{"formula": "MgRbSbBr6", "sg": "P312", "xc": "r2SCAN+D3(BJ)-ATM", "volume per atom [Å^3/atom]": 36.0}
{"formula": "PtMnF6", "sg": "R-3", "xc": "HSE06 hybrid DFT", "volume per atom [Å^3/atom]": 14.3, "lab value": "volume 13.30 Å³/atom (diffraction)"}
{"formula": "AlInN2", "sg": "R-3m", "case": "P = 6 GPa", "xc": "PET-OMat-S (machine-learned potential)", "volume per atom [Å^3/atom]": 10.4}
{"formula": "Nb3Ru", "sg": "Pm-3n", "xc": "OFR2", "volume per atom [Å^3/atom]": 16.7}
{"formula": "Zn2LiCsP2", "sg": "P-3m1", "xc": "r2SCAN meta-GGA", "volume per atom [Å^3/atom]": 21.4}
{"formula": "NbHf3CN3", "sg": "Pmmm", "xc": "HSE06 hybrid DFT", "volume per atom [Å^3/atom]": 11.5}
{"formula": "ZrHf2N", "sg": "C2", "xc": "PET-OMat-S (machine-learned potential)", "volume per atom [Å^3/atom]": 17.7}
{"formula": "AgBa2NaBr6", "sg": "R3", "case": "P = 1 GPa", "xc": "AM05", "volume per atom [Å^3/atom]": 33.1}